DFT results

1. ScGaAl2O6 [R3]: DFT-r2SCAN bulk modulus B0 221 GPa
2. triclinic La₄SbO₄I [P1̄, no. 2]: r²SCAN+D4 bulk modulus B0 68 GPa
3. orthorhombic Be₄NiO₅ [Pca2₁, no. 29]: r²SCAN+U bulk modulus B0 208 GPa
4. trigonal V₁₁MnGa₆N₆ [P31m, no. 157]: DFT-r2SCAN bulk modulus B0 155 GPa
5. rhombohedral Ti₇V₆N₁₂ [R3̄, no. 148]: DFT-r2SCAN bulk modulus B0 226 GPa
6. tetragonal Zr₂Fe₂Sn [P4/mbm, no. 127]: DFT-r2SCAN bulk modulus B0 115 GPa
7. rhombohedral Zr₂BiS [R3̄m, no. 166]: DFT-r2SCAN bulk modulus B0 106 GPa
8. Be2AlNbN4 [I-42m]: r²SCAN+rVV10 bulk modulus B0 194 GPa
9. tetragonal Cs₄Pb₈Sn [I4mm, no. 107]: r²SCAN+rVV10 bulk modulus B0 12 GPa
10. BaCdSbCl [P4/nmm]: DFT-r2SCAN bulk modulus B0 34 GPa
11. CrTa17N9 [P1]: DFT-r2SCAN bulk modulus B0 279 GPa
12. monoclinic Si₄SO₁₀ [C2, no. 5]: r²SCAN+rVV10 bulk modulus B0 44 GPa
13. orthorhombic RbSrBr₃ [Cmcm, no. 63]: DFT-r2SCAN bulk modulus B0 17 GPa
14. orthorhombic Co₅Pd₈S₁₄ [C222, no. 21]: DFT-r2SCAN bulk modulus B0 72 GPa
15. ZrTiMn3Ni [R3m]: DFT-r2SCAN bulk modulus B0 113 GPa
16. Fe3B4 [Immm]: DFT-r2SCAN bulk modulus B0 265 GPa
17. Sc4MgMn [F-43m]: DFT-PBEsol bulk modulus B0 62 GPa
18. rhombohedral W₄Tc [R3̄m, no. 166]: DFT-r2SCAN bulk modulus B0 319 GPa
19. trigonal V₃MnFe₂ [P3̄m1, no. 164]: DFT-r2SCAN bulk modulus B0 114 GPa
20. orthorhombic BeAlBO₄ [Pnma, no. 62]: DFT-r2SCAN bulk modulus B0 245 GPa
21. tetragonal Sr₈Mo₈O₂₃ [I4/mmm, no. 139]: DFT-r2SCAN bulk modulus B0 178 GPa
22. tetragonal BaTi₂As₂ [I4/mmm, no. 139]: DFT-r2SCAN bulk modulus B0 61 GPa
23. rhombohedral GeSe [R3̄m, no. 166]: r²SCAN+rVV10 bulk modulus B0 33 GPa [expt.: GeSe (Pnma): bulk modulus = 37.9 GPa]
24. monoclinic Cr₂Co₃H₆ [C2/m, no. 12]: DFT-r2SCAN bulk modulus B0 108 GPa
25. ThC [C2/m]: DFT-r2SCAN bulk modulus B0 131 GPa [expt.: ThC (Fm-3m): bulk modulus = 109 GPa]
26. monoclinic NiFeO₂(OH)₂ [Cc, no. 9]: r²SCAN+U bulk modulus B0 142 GPa
27. Ta19Ir18Cu3 [P4/nmm]: DFT-r2SCAN bulk modulus B0 280 GPa
28. hexagonal TiC₆ [P6/mmm, no. 191]: DFT-r2SCAN bulk modulus B0 237 GPa
29. orthorhombic V₃CrNi₈ [Fmmm, no. 69]: DFT-PBEsol bulk modulus B0 244 GPa
30. orthorhombic Cu₃Sn [Cmcm, no. 63]: DFT-r2SCAN bulk modulus B0 125 GPa [expt.: bulk modulus = 113.8 GPa (by the pulse-echo method)]
31. tetragonal BaMgGeTe₄ [I4̄, no. 82]: r²SCAN+rVV10 bulk modulus B0 23 GPa
32. orthorhombic VCoB₈ [P2₁2₁2, no. 18]: DFT-r2SCAN bulk modulus B0 262 GPa